DFT results

We ran HSE06 on Y2Co5P2 (space group P4/mmm) (+3% biaxial strain in the (001) plane, other dimensions held) and found that its net magnetic moment μ is 0.66 Bohr magnetons per atom.
We ran SevenNet-l3i5 (machine-learned potential) on MgIrCuZn (space group Pmmm) (remark: doubtful: it relaxed to a cell whose proportions differ from the given one's by over 8%) and found that its average volume per atom is 14.4 Å³/atom.
When HgCrF6 (space group R-3) is calculated with r2SCAN, the average volume per atom is 13.3 Å³/atom. In experiments on HgCrF6 (R-3), the volume is 13.54 Å³/atom (diffraction).
We ran HISS on HfZrV6Ge4 (space group Amm2) (+2.4% biaxial strain in (001), no Poisson relaxation) (remark: doubtful: the average over energy may be far from the value at the Fermi level itself, and can even change the other way) and found that its density of states within about 0.4 eV of the Fermi energy is 0.281 states/eV per atom.